{"compound": "trigonal Cs₂Ti₃Te₆", "space_group": "P3̄1m", "system": "double counting: fixed, kelvin: 600", "method": "PBEsol+DMFT at 600 K with a fixed double counting, paramagnetic", "band gap of the paramagnetic state from DMFT [eV]": 0.0, "DMFT mass renormalization": 1.5, "Sommerfeld constant per formula unit calculated within DMFT [mJ/(mol K²)]": 34.5, "largest PM-state long-lived site magnetic moment along one axis calculated with DMFT [Bohr magnetons]": 0.5, "highest DMFT-calculated instantaneous local moment along the quantization axis [Bohr magnetons]": 1.60}
{"compound": "Heusler Co₂MnGe", "system": "double counting: fixed, kelvin: 1200", "method": "PBEsol+DMFT at 1200 K with a fixed double counting, paramagnetic", "band gap of the paramagnetic state from DMFT [eV]": 0.0, "largest PM-state long-lived site magnetic moment along one axis calculated with DMFT [Bohr magnetons]": 3.3, "highest DMFT-calculated instantaneous local moment along the quantization axis [Bohr magnetons]": 3.47, "lab value": "Co2MnGe (L21 Heusler, Fm-3m): band gap 0 eV (metallic, no gap)"}
{"compound": "tetragonal CoNi₂Cu", "space_group": "P4/mmm", "system": "double counting: fixed, kelvin: 600", "method": "PBEsol+DMFT at 600 K with a fixed double counting, paramagnetic", "band gap of the paramagnetic state from DMFT [eV]": 0.0, "DMFT mass renormalization": 2.3, "Sommerfeld constant per formula unit calculated within DMFT [mJ/(mol K²)]": 74.9, "largest PM-state long-lived site magnetic moment along one axis calculated with DMFT [Bohr magnetons]": 1.1, "highest DMFT-calculated instantaneous local moment along the quantization axis [Bohr magnetons]": 1.68}
{"compound": "monoclinic MoP₂O₇", "space_group": "C2", "system": "double counting: following, kelvin: 600", "method": "PBEsol+DMFT at 600 K, paramagnetic", "band gap of the paramagnetic state from DMFT [eV]": 0.6, "largest PM-state long-lived site magnetic moment along one axis calculated with DMFT [Bohr magnetons]": 1.8, "highest DMFT-calculated instantaneous local moment along the quantization axis [Bohr magnetons]": 2.17}
{"compound": "4H-BaRhO₃", "space_group": "P6₃/mmc", "system": "double counting: following, kelvin: 600", "method": "PBEsol+DMFT at 600 K, paramagnetic", "band gap of the paramagnetic state from DMFT [eV]": 0.0, "DMFT mass renormalization": 1.5, "Sommerfeld constant per formula unit calculated within DMFT [mJ/(mol K²)]": 22.1, "largest PM-state long-lived site magnetic moment along one axis calculated with DMFT [Bohr magnetons]": 0.4, "highest DMFT-calculated instantaneous local moment along the quantization axis [Bohr magnetons]": 1.38}
{"compound": "V2Ni3Si", "space_group": "R-3m", "system": "double counting: fixed, kelvin: 600", "method": "PBEsol+DMFT at 600 K with a fixed double counting, paramagnetic", "band gap of the paramagnetic state from DMFT [eV]": 0.0, "DMFT mass renormalization": 1.8, "Sommerfeld constant per formula unit calculated within DMFT [mJ/(mol K²)]": 41.2, "largest PM-state long-lived site magnetic moment along one axis calculated with DMFT [Bohr magnetons]": 1.0, "highest DMFT-calculated instantaneous local moment along the quantization axis [Bohr magnetons]": 2.14}
{"compound": "rhombohedral La₂Co₅", "space_group": "R3̄m", "system": "double counting: fixed, kelvin: 600", "method": "PBEsol+DMFT at 600 K with a fixed double counting, paramagnetic", "band gap of the paramagnetic state from DMFT [eV]": 0.0, "DMFT mass renormalization": 2.2, "Sommerfeld constant per formula unit calculated within DMFT [mJ/(mol K²)]": 108.0, "largest PM-state long-lived site magnetic moment along one axis calculated with DMFT [Bohr magnetons]": 0.9, "highest DMFT-calculated instantaneous local moment along the quantization axis [Bohr magnetons]": 1.62}
{"compound": "hexagonal YCo₃Zn₂", "space_group": "P6/mmm", "system": "double counting: fixed, kelvin: 600", "method": "PBEsol+DMFT at 600 K with a fixed double counting, paramagnetic", "band gap of the paramagnetic state from DMFT [eV]": 0.0, "DMFT mass renormalization": 2.2, "Sommerfeld constant per formula unit calculated within DMFT [mJ/(mol K²)]": 65.1, "largest PM-state long-lived site magnetic moment along one axis calculated with DMFT [Bohr magnetons]": 0.7, "highest DMFT-calculated instantaneous local moment along the quantization axis [Bohr magnetons]": 1.51}
{"compound": "BaTiFeAs2", "space_group": "I-4m2", "system": "double counting: fixed, kelvin: 600", "method": "PBEsol+DMFT at 600 K with a fixed double counting, paramagnetic", "band gap of the paramagnetic state from DMFT [eV]": 0.0, "largest PM-state long-lived site magnetic moment along one axis calculated with DMFT [Bohr magnetons]": 2.1, "highest DMFT-calculated instantaneous local moment along the quantization axis [Bohr magnetons]": 2.49}
{"compound": "La2FeAs4", "space_group": "Fmm2", "system": "double counting: fixed, kelvin: 600", "method": "PBEsol+DMFT at 600 K with a fixed double counting, paramagnetic", "band gap of the paramagnetic state from DMFT [eV]": 0.0, "DMFT mass renormalization": 3.5, "Sommerfeld constant per formula unit calculated within DMFT [mJ/(mol K²)]": 42.6, "largest PM-state long-lived site magnetic moment along one axis calculated with DMFT [Bohr magnetons]": 2.0, "highest DMFT-calculated instantaneous local moment along the quantization axis [Bohr magnetons]": 2.39}
{"compound": "hexagonal MnBe₂", "space_group": "P6₃/mmc", "system": "double counting: fixed, kelvin: 600", "method": "PBEsol+DMFT at 600 K with a fixed double counting, paramagnetic", "band gap of the paramagnetic state from DMFT [eV]": 0.0, "DMFT mass renormalization": 2.8, "Sommerfeld constant per formula unit calculated within DMFT [mJ/(mol K²)]": 17.1, "long-time μ_loc (DMFT) [Bohr magnetons]": 1.4, "instantaneous local moment (DFT+DMFT) [Bohr magnetons]": 2.39}
{"compound": "CoGeO4", "space_group": "Cmmm", "system": "double counting: fixed, kelvin: 600", "method": "PBEsol+DMFT at 600 K with a fixed double counting, paramagnetic", "band gap of the paramagnetic state from DMFT [eV]": 0.0, "DMFT mass renormalization": 2.7, "Sommerfeld constant per formula unit calculated within DMFT [mJ/(mol K²)]": 26.2, "largest PM-state long-lived site magnetic moment along one axis calculated with DMFT [Bohr magnetons]": 0.8, "highest DMFT-calculated instantaneous local moment along the quantization axis [Bohr magnetons]": 1.52}